DFT results

TaNbP2 (C2) was studied in PET-MAD-S 1.6+D3(BJ) (machine-learned potential), where its Hill shear modulus equals 102.6 GPa, its Young's modulus E in the Hill approximation equals 256.6 GPa, its isotropic Poisson ratio (VRH) equals 0.251, its longitudinal acoustic velocity (polycrystalline average) equals 5.870 km/s, its aggregate shear-wave velocity VS equals 3.385 km/s and its elastic Debye temperature θD equals 448.1 K. TaC (P3m1) (pressure: 4.5 GPa) was studied in PBE, where its average volume per atom equals 13.8 A^3/atom. Measurements on TaC (Fm-3m) at ambient pressure find a volume of 11.04 Å³/atom (diffraction). NbP (I4₁md) ((110)-plane biaxial strain: -2%) was studied in PBEsol, where its unit cell dimension a equals 3.301 Å, its c-axis lattice parameter equals 11.06 Å, its density equals 6.832 g/cm3, its mean nearest-neighbour distance equals 2.470 Å, its shortest center-to-vertex distance in the Nb coordination polyhedron equals 2.470 Å and its d_max from Nb to its first coordination shell equals 2.533 Å. Measurements on unstrained NbP (tetragonal, I41md) find a density of 6.5 g/cm³ (298 K). Measurements on unstrained NbP (β, NbAs type, I41md) find a = 3.334, c = 11.378 Å. Within r2SCAN, a sheet of CoO2 (+3.2% uniaxial strain in its plane, at right angles to a shortest lattice vector, other dimensions held) is found to have a net magnetic moment μ of 0.33 Bohr magnetons per atom. MoSSe (P6̄m2) (-2.4% equibiaxial strain in (0001), other strain components zero) was studied in PW91, where its calculated energy gap equals 0.75 eV. Experiment gives MoSSe (P3m1) a band gap of 1.96 eV (film, 1 layer, 13 K, scanning tunnelling spectroscopy). SnSi₃C₂Ge₂ (Pmm2) ((100)-plane biaxial strain: -1.2%) was studied in PBE, where its density of states N(E) averaged over approximately EF ± 0.2 eV equals 0.222 states/eV per atom. YMn₆Sn₆ (P6/mmm) was studied in SCAN, where its net magnetic moment μ equals 1.37 Bohr magnetons per atom. FeSiAs (F4̄3m) was studied in r2SCAN, where its density of states N(E) averaged over approximately EF ± 0.2 eV equals 0.635 states/eV per atom and its mean magnitude of the group velocity on the Fermi surface equals 4.189 10⁵ m/s. Co₂Al₁₃Pb (Amm2) was studied in PET-OMat-S (machine-learned potential), where its formation enthalpy equals 0.07 eV/atom. A two-dimensional (2D) nanosheet of Mo₃Se₄ was studied in SCAN, where its density of states N(E) averaged over approximately EF ± 0.2 eV equals 0.528 states/eV per atom. SiSSe (P3m1) ([11̄00]–[0001] shear strain: +2.25%) was studied in r2SCAN+D3(BJ)-ATM, where its strain energy per atom equals 0.255 meV per atom and its τ_shear equals 0.175 GPa. alpha-quartz SiO₂ (P3₂21) (uniaxial [112̄0] strain of +2%, laterally clamped) was studied in non-SCC DFTB (tight binding), where its strain energy per atom equals 1.179 meV per atom and its tension-positive uniaxial stress equals 1.569 GPa. MoSiC₂ (P3m1) (ε_[0001] = +3%, uniaxial) was studied in LDA, where its lowest zone-center optical phonon frequency (negative if imaginary) equals 159.3 cm^-1. Within PBEsol, TaNbC (P3m1) ((0001)-plane biaxial strain: +0.75%) is found to have a calculated energy gap of 0.00 eV. Within PBEsol, CoPt₃SiGe₃ (Pm) is found to have a density of states N(E) averaged over approximately EF ± 0.2 eV of 0.313 states/eV per atom. Within PBE, BiInGa₂O₆ (R3̄) (R3̄ configuration, 0% heteroatomic pairs) is found to have a density of 6.785 g/cm3, a mean nearest-neighbour distance of 2.017 Å, a unit cell dimension a of 5.268 Å and a c-axis lattice parameter of 34.17 Å. PtNiGeSi (P2₁/m) (with the lattice vectors of PtPdGeSi) was studied in r2SCAN, where its calculated energy gap equals 0.00 eV. Within PBEsol, α-Cs₃Sb₂Cl₉ (P321) (pressure: 2 GPa) is found to have a unit cell dimension a of 7.212 Å, a c-axis lattice parameter of 8.970 Å, a density of 3.951 g/cm3, a mean nearest-neighbour distance of 2.779 Å, a shortest center-to-vertex distance in the Cl coordination polyhedron of 2.498 Å and a d_max from Cl to its first coordination shell of 2.715 Å. When Cs3Sb2Cl9 (P321) at ambient pressure is measured, a = 7.633, c = 9.345 Å (diffraction). Within PBE, HfTiO4 (P-4m2) is found to have an average volume per atom of 10.7 A^3/atom. Within r2SCAN, Hf₃TiN₄ (Pm3̄m) ((001)-plane biaxial strain: -1.5%) is found to have a density of 12.25 g/cm3, a mean nearest-neighbour distance of 2.196 Å, a shortest center-to-vertex distance in the Hf coordination polyhedron of 2.196 Å, a d_max from Hf to its first coordination shell of 2.245 Å and an εzz (z normal to the (001) plane) of 0.692 %. Within PET-OMAD-S (machine-learned potential), HfZrCN (P4/mmm) is found to have a Hill shear modulus of 158.7 GPa, a Young's modulus E in the Hill approximation of 389.1 GPa, a C11 of 441.8 GPa, a C12 of 177.9 GPa, a C13 of 91.74 GPa and a C33 of 525.1 GPa. Within MACE-MPA-0 (machine-learned potential), SnSi₃ (P4̄m2) (with the lattice vectors of GeSi₃) is found to have a Hill shear modulus of 21.65 GPa, a Young's modulus E in the Hill approximation of 61.47 GPa, a C11 of 165.4 GPa, a C12 of 96.19 GPa, a C13 of 118.3 GPa and a C33 of 151.6 GPa. Within PET-OMat-S (machine-learned potential), rock-salt PbTe is found to have a compression modulus of 37 GPa. In the lab, it shows a bulk modulus of 41.1 GPa (303 K). wurtzite AlSb ((0001)-plane biaxial strain: -1.5%) was studied in PBEsol, where its calculated direct gap Eg,dir equals 1.171 eV. Experimentally, unstrained AlSb (F-43m) has a smallest direct gap of 2.22 eV (300 K, optical).